{"formula": "Ba2Pd(AsO4)2", "sg": "C2/m", "xc": "r2SCAN+rVV10", "bulk elastic modulus [GPa]": 61}
{"formula": "Ga2SnSiS6", "sg": "#43", "xc": "r2SCAN+rVV10", "formation enthalpy [eV per atom]": -0.68}
{"formula": "SrBi2O6", "sg": "#162", "xc": "r2SCAN", "volume per atom [Å3/atom]": 16.1, "experiment": "volume 15.77 Å³/atom (diffraction)"}
{"formula": "Ba2NF", "sg": "#166", "xc": "AFQMC on cohesion (against r2SCAN+rVV10)", "AFQMC correction to the cohesive energy [eV per atom]": -0.29}